Computed values

CCo$_{4}$Fe$_{2}$Ge$_{2}$, thin (101)-oriented layer, about 12 Å thick ({111} on the underlying cubic axes), with Ir for the outermost Co | DFT-HSE06 | computed energy gap 0.00 eV
TaSi2C3 (P3m1), (11-20) surface, 7.0 Å film | DFT-PBEsol | computed energy gap 0.00 eV
NiSeSi, thin (100)-oriented layer, about 8 Å thick, with Te for the outermost Se | DFT (LDA) | computed energy gap 0.00 eV
CrGeZr(10$\bar{1}$0) (P$\bar{6}$2m), 17.5 Å film | DFT-HSE06 | computed energy gap 0.00 eV
ordered Cs$_{0.5}$Rb$_{0.5}$Na$_{2}$P (Pmm2) | DFT-r2SCAN | computed energy gap 0.64 eV
ScBiO3 (P21/c) | DFT-PBEsol | computed energy gap 2.60 eV
YCrO$_{4}$ (yttrium chromate(V)) (I4$_{1}$/amd), (110) surface plane, 10.0 Å film | DFT-r2SCAN | computed energy gap 0.00 eV
TaWN2 (Pc) | HISS | computed energy gap 0.00 eV
AuMn$_{2}$RhSb$_{2}$ (P$\bar{4}$m2) | PBEsol+SOC | computed energy gap 0.00 eV
ordered Ga$_{0.6}$Al$_{0.4}$P$_{0.8}$Sb$_{0.2}$(11$\bar{2}$0) (R3m), 3.9 Å film | DFT-HSE06 | computed energy gap 2.53 eV
AsCuPd$_{6}$(100) (I4/mmm), 4.0 Å film | DFT-PBEsol | computed energy gap 0.00 eV
MgHg2Zn2Te5 (I-4m2), (100) surface, 4.5 Å film | DFT-r2SCAN | computed energy gap 1.80 eV
AgCuLa (C2/m) | WC | computed energy gap 0.00 eV
Cr$_{2}$GaSe$_{8}$V$_{2}$(110) (Imm2), 5.0 Å film | DFT-r2SCAN (remark: doubtful: the gap is so narrow that the bands may be crossed or inverted) | computed energy gap 0.02 eV
YPt2Sn (P63/mmc), (10-10) surface, 11.7 Å film | DFT-HSE06 | computed energy gap 0.00 eV
ordered Cd$_{0.75}$Hg$_{0.25}$S$_{0.75}$Se$_{0.25}$ (Cm) | r²SCAN+D4 | computed energy gap 0.89 eV
Ag$_{3}$Ga$_{3}$Mg(11$\bar{2}$0) (R$\bar{3}$m), 8.3 Å film | DFT-HSE06 | computed energy gap 0.00 eV
InSbS2Se (P21/m), sheet, 2 layers | HSEsol | computed energy gap 2.04 eV
V2Ni13 (P-1) | DFT-HSE06 | computed energy gap 0.00 eV
GeHf$_{2}$(100) (I4/mcm), 9.8 Å film | DFT-HSE06 | computed energy gap 0.00 eV [measured: bulk GeHf2 (I4/mcm): band gap 0 eV (metallic, no gap)]
Ge$_{2}$Mg$_{2}$O$_{8}$Sn (C2/m) | DFT-HSE06 | computed energy gap 4.70 eV
Ag$_{2}$BaCaF$_{2}$STe (Imm2) | DD-r²SCANH | computed energy gap 2.57 eV
CoLaSb$_{2}$(100) (P4/nmm), 8.7 Å film | HISS | computed energy gap 0.00 eV
RuB (ruthenium monoboride) (P$\bar{6}$m2), (11$\bar{2}$0) surface plane, 8.5 Å film | optPBE-vdW | computed energy gap 0.00 eV